First-principles data

Formula; Symmetry; Case; experimental value; Theory; Remark; Result
hexagonal CrGaP; P-62m; under uniaxial strain of +0.8% in the [1-100] direction; -; PBE; -; "DOS within ~0.2 eV of EF 0.712 states/eV per atom; spin polarisation near the Fermi level -1.83 %; largest single-site spin moment (m_max) 0.993 μB"
Zr2Co2In; P4/mbm; -; -; PBEsol; -; DOS within ~0.2 eV of EF 0.904 states/eV per atom
monoclinic AlGa5As6; Cm; -; -; HSE06@PBE; -; calculated minimum direct band gap 1.328 eV
rhombohedral Ni2As2S3Se3; R3; -; -; r2SCAN+rVV10; -; "ρ_calc 5.067 g/cm3; mean nearest-neighbour distance 2.334 angstrom; unit cell dimension a 6.084 angstrom; unit-cell parameter c 18.41 angstrom; mean distance between the arsenic site and the 4 closest atoms 2.419 angstrom"
triclinic Pt2AlAuF12; P-1; -; -; optB88-vdW; doubtful; hole effective mass (harmonic mean over directions) 4.638 m_0
defect chalcopyrite CdIn2Te4; I-4; +1.6% uniaxial strain along [001]; unstrained CdIn2Te4 (I-4): electron mass 0.15 m_e (approximate, nearly independent of composition across the CdIn2Se4-CdIn2Te4 alloys, thermoelectric power); PBE; -; CBM effective mass 0.09 m_0
ReRu9; P-6m2; -; -; LDA; -; DOS within ~0.2 eV of EF 0.781 states/eV per atom
Cs3Ni2ZnF9; P63/mmc; -; -; PBE+U; -; calculated band gap on the k-point mesh, which may exceed the true gap (0 if below 0.1 eV) 4.73 eV
tetragonal Fe2SSe; P4mm; -; -; MACE-MPA-0 (machine-learned potential); doubtful: it includes the strain energy of another functional's geometry; ΔEf -0.40 eV/atom
orthorhombic VOS; Pmn2_1; with the lattice vectors of TaOS; -; PBEsol; -; calculated E_gap 0.00 eV
rhombohedral Na2Sb4O11; R-3c; biaxial ε∥ = +1%, (10-10) plane; -; PET-OMat-S+D3(BJ) (machine-learned potential); -; atomic volume 12.2 Å³/atom
NiPd; P-6m2; -; -; PBEsol; -; "elastic constant C13 152.1 GPa; elastic constant C33 323.4 GPa; elastic constant C44 53.21 GPa; largest single-site spin moment (m_max) 0.807 μB; intraband plasma frequency ωp (isotropic average) 6.025 eV; ħω_p,ab 6.007 eV"
trigonal CdY2Se4; P3m1; at a pressure of 1 GPa; -; PBEsol; without LO-TO splitting; highest Γ-point phonon frequency 320 cm-1
monoclinic Zn2As2O7; C2/m; -; Zn2As2O7 (C2/c): volume 12.13 Å³/atom (240 K, diffraction); PBE; -; atomic volume 12.5 Å³/atom
rock-salt YSb; -; with the lattice vectors of YBi; -; PBE; without LO-TO splitting; highest Γ-point phonon frequency 139 cm-1
CoCl2; -; sheet, +2.4% biaxial strain in its plane; -; HSE06; -; calculated E_gap 4.29 eV
LiPtIn2; Fm-3m; -; -; PBEsol; -; minimum optical phonon frequency ω_min at the Γ point (imaginary modes negative) 112.8 cm-1
langasite-type Sr3Ga3Si2TaO14; -; -; -; SevenNet-l3i5+D3(BJ) (machine-learned potential); -; "Voigt–Reuss–Hill shear modulus 45.47 GPa; Young's modulus E in the Hill approximation 118.5 GPa; elastic constant C11 146.7 GPa; elastic constant C12 65.32 GPa; elastic constant C13 74.23 GPa; elastic constant C33 189.1 GPa"
monoclinic BiGaFe3Cr3; Pm; under uniaxial strain of -4.5% in the [100] direction; -; PBEsol; doubtful; "DOS within ~0.2 eV of EF 0.926 states/eV per atom; spin polarisation near the Fermi level -15.04 %; largest single-site spin moment (m_max) 2.243 μB; strain energy 5.543 meV per atom; uniaxial stress (+ tensile, − compressive) -4.554 GPa"
orthorhombic CuAsF4; Cmmm; -; -; PBEsol; -; longest As bond length in the first coordination shell 2.150 angstrom
orthorhombic Ni3IrRu4; Fmm2; -; -; PBEsol; -; ΔEf 0.12 eV/atom
AgCuAl; P3m1; -; -; PBE; -; "DOS within ~0.2 eV of EF 0.305 states/eV per atom; mean magnitude of the group velocity on the Fermi surface 9.402 10⁵ m/s"
trigonal Mg2YbSb2; P-3m1; -; a = 4.65, c = 7.54 Å (X-ray diffraction); PBEsol; -; "unit cell dimension a 4.624 angstrom; unit-cell parameter c 7.407 angstrom; ρ_calc 5.631 g/cm3; mean nearest-neighbour distance 2.910 angstrom"
hexagonal Al3Hf3C5; P6_3/mmc; +2% (10-10) biaxial strain, out-of-plane dimension fixed; -; SevenNet-l3i5 (machine-learned potential); -; "strain energy 12.99 meV per atom; average in-plane stress (tensile positive) 8.298 GPa"